Computed values

PBE0@PBE gives W2S3Se (space group P3m1) a calculated bandgap of 1.91 eV.
TPSS predicts that MgCd2HgTe4 (space group #8) (remark: doubtful: it includes the strain energy of another functional's geometry) has an enthalpy of formation of -0.46 eV/atom.
PBEsol predicts that SrAl2SnO6 (space group #121) (P = 6 GPa) has a directionally averaged hole effective mass (harmonic mean) of 1.153 m_0.
PBEsol predicts that L12 NbRu3 (-2.4% biaxial strain parallel to (001), zero out-of-plane strain) has a near-Fermi-level density of states (DOS, window half-width ≈ 0.2 eV) of 1.018 states/eV per atom, an average v_F of 5.223 10⁵ m/s, an E(ε) − E(0) of 36.80 meV atom⁻¹ and an average in-plane normal stress (+ tensile, − compressive) of -17.83 GPa.
PBEsol gives Al2AsSb (space group #115) (+2% equibiaxial strain in (001)) a lowest optical phonon frequency at Γ (imaginary shown as negative) of 76.58 cm⁻¹.
LDA predicts that InVCSn (space group #156) (P = 0.5 GPa) has a magnetic moment of 0.10 μ_B/atom.
MACE-MPA-0 (machine-learned potential) predicts that IrNiSi2 (space group #31) has a volume per atom of 13.4 Å³ per atom.
PBE predicts that ZrPdSi2 (space group #11) (P = 6 GPa) has a near-Fermi-level density of states (DOS, window half-width ≈ 0.2 eV) of 0.265 states/eV per atom.
SevenNet-0 (machine-learned potential) predicts that BaMnIrAs2 (space group I-4m2) (remark: without LO-TO splitting) has an ω_max(Γ) of 207 cm⁻¹.
MACE-MPA-0 (machine-learned potential) predicts that Hf3Sb2S3 (space group #189) has an elastic stiffness coefficient c44 of 29.99 GPa, a ν_VRH of 0.290, a longitudinal wave speed c_L in a polycrystal of 3.854 km s⁻¹, a polycrystalline transverse sound velocity of 2.096 km s⁻¹ and a Debye temperature (elastic) of 246.8 K.
PW91 predicts that BaSrTi2S6 (space group #187) (remark: doubtful: it includes the strain energy of another functional's geometry) has an enthalpy of formation of -1.65 eV/atom.
SevenNet-0+D3(BJ) (machine-learned potential) predicts that Sr2HfSnO6 (space group #87) ([110] axis strained uniaxially by +1%) has a volume per atom of 13.7 Å³ per atom.
LDA gives MnFePtNi (space group Pmmm) a magnetic moment of 1.64 μ_B/atom.
SevenNet-0 (machine-learned potential) gives BaZnNF (space group #129) an elastic stiffness coefficient c44 of 11.01 GPa, a ν_VRH of 0.364, a longitudinal wave speed c_L in a polycrystal of 3.895 km s⁻¹, a polycrystalline transverse sound velocity of 1.800 km s⁻¹ and a Debye temperature (elastic) of 235.7 K.
PBE predicts that InGa2Sb3 (space group P63mc) has a volume per atom of 32.2 Å³ per atom.
PET-MAD-S 1.6 (machine-learned potential) gives Na8Li3InPb4 (space group #187) a B_0 of 19 GPa.
r²SCAN gives Na3BN2 (space group #14) a calculated minimum direct band gap of 2.393 eV.
PBE gives MnFe2Ni3 (space group #10) (+1% equibiaxial strain in (001)) a longest Fe–neighbour distance in the first coordination sphere of 2.628 Å and an ε_zz (z normal to the (001) plane) of -0.583 %.
HSE06 gives a two-dimensional (2D) nanosheet of AsSbSeTe2 a calculated bandgap of 0.64 eV.
revPBE+D3(BJ) predicts that a sheet of ZnCl2 has a calculated bandgap of 4.66 eV.
SevenNet-0 (machine-learned potential) predicts that baddeleyite-type TaNO (remark: without LO-TO splitting) has an ω_max(Γ) of 730 cm⁻¹. When it is measured, the highest zone-centre phonon is 835 cm⁻¹ (powder, Raman at ambient conditions).
SevenNet-l3i5 (machine-learned potential) predicts that PdNiGe2 (space group #31) (+2.25% equibiaxial strain in (001)) has a volume per atom of 15.3 Å³ per atom.
WC gives GdRu2 (space group #227) (+1.2% equibiaxial strain in (001)) a magnetic moment of 2.24 μ_B/atom. In experiments on unstrained GdRu2 (MgZn2 type, P63/mmc), the saturation moment per atom is 2.1 μB (0 K).
PBE gives Co10NiCu (space group #156) (-0.8% equibiaxial strain in (0001)) (remark: doubtful) a near-Fermi-level density of states (DOS, window half-width ≈ 0.4 eV) of 0.942 states/eV per atom, a degree of spin polarisation around E_F of -60.46 % and an E(ε) − E(0) of 2.297 meV atom⁻¹.
r2SCAN+rVV10 predicts that Ba2HfZrO6 (space group #123) (lattice fixed to that of Sr2HfZrO6) has a calculated bandgap of 3.90 eV.
PBEsol predicts that Cu2Al2HfSnO8 (space group #44) has an enthalpy of formation of -2.09 eV/atom.
rVV10 gives boron nitride (BN) (space group #187) an enthalpy of formation of -1.32 eV/atom. As measured, BN (hexagonal (graphite-like), P63/mmc) has a formation enthalpy of -254 kJ/mol, or -1.32 eV/atom.
LDA predicts that CuPt-ordered GaAlAs2 ([0001] axis strained uniaxially by -0.75%) (remark: without LO-TO splitting) has an ω_max(Γ) of 368 cm⁻¹.
SevenNet-l3i5+D3(BJ) (machine-learned potential) gives Ge2S3Se (space group #156) an isotropic shear modulus μ (Hill approximation) of 18.81 GPa, an E_Hill of 48.49 GPa, an elastic stiffness coefficient c11 of 123.4 GPa, an elastic stiffness coefficient c12 of 43.91 GPa, an elastic stiffness coefficient c13 of 12.89 GPa and an elastic stiffness coefficient c33 of 34.99 GPa.
SevenNet-0 (machine-learned potential) predicts that Zn4CdS5 (space group I-4m2) has an enthalpy of formation of -0.77 eV/atom.
SCAN gives cubic barium zirconate a calculated bandgap of 3.65 eV. In the lab, it shows a band gap of 5.1 eV (powder, UV-vis diffuse reflectance).
PBE gives TiRh (space group #123) (+1.2% equibiaxial strain in (001)) a near-Fermi-level density of states (DOS, window half-width ≈ 0.2 eV) of 1.273 states/eV per atom, an average v_F of 3.469 10⁵ m/s and an average in-plane normal stress (+ tensile, − compressive) of 1.602 GPa.